Calculated properties

[GFN1-xTB (tight binding)] ordered Ga0.5Al0.5P0.75Sb0.25 (space group C2), 1.5 GPa (remark: without LO-TO splitting): highest Γ-point phonon frequency = 422 cm-1
[HSE06 hybrid DFT] Li2CrOCl5 (space group Cm) (remark: without LO-TO splitting): highest Γ-point phonon frequency = 1107 cm-1
[GGA-PBEsol] Cd3S2Se (space group Pmn21) (remark: without LO-TO splitting): highest Γ-point phonon frequency = 289 cm-1
[AM05] Sr2CdO3 (space group Imm2) (remark: without LO-TO splitting): highest Γ-point phonon frequency = 481 cm-1
[GGA-PBEsol] NiIn2 (space group I4/mcm), fixed IrIn2 cell (remark: without LO-TO splitting): highest Γ-point phonon frequency = 172 cm-1
[PET-OMat-S+D3(BJ) (machine-learned potential)] Sr3Mg2Cu2As4 (space group P-3m1) (remark: without LO-TO splitting): highest Γ-point phonon frequency = 293 cm-1
[GGA-PBEsol] wurtzite aluminum arsenide (space group P63mc), 3 GPa (remark: without LO-TO splitting): highest Γ-point phonon frequency = 374 cm-1; vs lab value: AlAs (zinc blende, F-43m) at ambient pressure: highest zone-centre phonon 363 cm⁻¹ (Raman)
[HSE06 hybrid DFT] SrPbFeNbO6 (space group F-43m) (remark: not the ground state; without LO-TO splitting): highest Γ-point phonon frequency = 849 cm-1
[GGA-PBEsol] In4N3P (space group P3m1) (remark: without LO-TO splitting): highest Γ-point phonon frequency = 538 cm-1
[r2SCAN meta-GGA] Ti3Sn (space group Pm-3m), uniaxially strained by +1% along [111], zero transverse strain (remark: without LO-TO splitting): highest Γ-point phonon frequency = 250 cm-1
[GGA-PBEsol] Fr2CuAgTiS4 (space group C222), uniaxially strained by -1% along [010] (remark: without LO-TO splitting): highest Γ-point phonon frequency = 421 cm-1
[r2SCAN+D4] Cs3CdH5 (space group I4/mcm) (remark: without LO-TO splitting): highest Γ-point phonon frequency = 1406 cm-1